orthorhombic tridymite (SiO2) (space group C2221), +0.8% uniaxial strain along [100] by non-SCC DFTB (tight binding) (remark: without LO-TO splitting) => ω_max(Γ) 1241 cm⁻¹ [observed: unstrained SiO2 (rutile (stishovite), P42/mnm): highest zone-centre phonon = 967 cm⁻¹ (Raman scattering)]
α-sodium molybdate, (001) biaxial strain, ε∥ = +2%, ε⊥ = 0 by r2SCAN (remark: without LO-TO splitting) => ω_max(Γ) 899 cm⁻¹ [observed: unstrained Na2MoO4 (cubic spinel, Fd-3m): highest zone-centre phonon = 888 cm⁻¹ (powder, 300 K, Raman spectroscopy)]
ordered Ga₀.₅Al₁.₅O₃ (space group R3, no. 146), (0001) plane strained biaxially by +0.75% by MACE-MPA-0 (machine-learned potential) (remark: without LO-TO splitting) => ω_max(Γ) 697 cm⁻¹
tantalum titanium silicide (TaTiSi) (space group P3₂12, no. 153) by PET-OMat-S (machine-learned potential) (remark: without LO-TO splitting) => ω_max(Γ) 309 cm⁻¹